Task: estimate the RPBE result for ordered scheelite-type Bi$_3$FeMo$_2$O$_{12}$.
Answer: spin moment of iron 3.62 μB

Task: estimate the r2SCAN+D3 result for K$_2$Mo$_2$O$_7$ (space group No. 2).
Answer: E$_{form}$ -2.3 eV/atom

Experimentally, Ti3GeC2 (P63/mmc) has a highest zone-centre phonon of 664 cm⁻¹ (highest Raman-active mode, A1g, Raman spectroscopy).
Task: estimate the r2SCAN0 result for Ti$_3$GeC$_2$ (space group No. 194) (remark: without LO-TO splitting).
Answer: ω$_{max}$(Γ) 712 1/cm

In the lab, Cu3N (Pm-3m) shows a smallest direct gap of 2.15 eV (film, deposited in pure N2 at 5.0 Pa, Tauc plot).
Task: estimate the r2SCAN0 result for anti-ReO3 Cu$_3$N.
Answer: calculated E$_g$^dir 2.46 eV

In experiments on Cu2CdGeS4 (Pmn21), the volume is 19.85 Å³/atom (diffraction).
Q: What does LAK give for wurtzite-stannite Cu$_2$CdGeS$_4$?
A: The volume per atom is 21 Å^3/atom.

Experimentally, Ho (P63/mmc) has a volume of 31.12 Å³/atom (diffraction).
Q: What does AM05 give for hcp Ho (space group P63/mmc)?
A: The volume per atom is 30 Å^3/atom.

Experiment gives UB2 (P6/mmm) a formation enthalpy of -39.3 kcal/mol (298 K).
Task: estimate the BEEF-vdW, with its ensemble's spread result for UB2 (space group P6/mmm).
Answer: E$_{form}$ -0.6 eV/atom

As measured, SiS2 (Ibam) has a formation enthalpy of -250.6 kJ/mol (298 K).
Task: estimate the PBE+D3 result for orthorhombic SiS$_2$ (space group No. 72).
Answer: E$_{form}$ -0.7 eV/atom

In experiments on FeGe (B20, P213), the saturation moment per atom is 0.5 μB (bulk, field-saturated helimagnet).
Task: estimate the optB88-vdW result for hexagonal FeGe (space group P6/mmm) (remark: in its own antiferromagnetic order).
Answer: magnetization M 0.0 μB/atom

Task: estimate the r²SCAN result for MgAl$_2$O$_4$ spinel.
Answer: calculated bandgap 6.2 eV

In the lab, CoO (Fm-3m) shows a highest zone-centre phonon of 336 cm⁻¹ (at room temperature, by infrared reflectivity, on a single crystal).
Task: estimate the r2SCAN+D3 result for cubic CoO (space group No. 225) (remark: D3 may have made this false; without LO-TO splitting).
Answer: ω$_{max}$(Γ) 335 1/cm

In the lab, ThRh3 (Pm-3m) shows a = 4.173 Å (diffraction).
Task: estimate the r²SCAN result for L12 ThRh$_3$.
Answer: length of lattice vector a 4.105 angstrom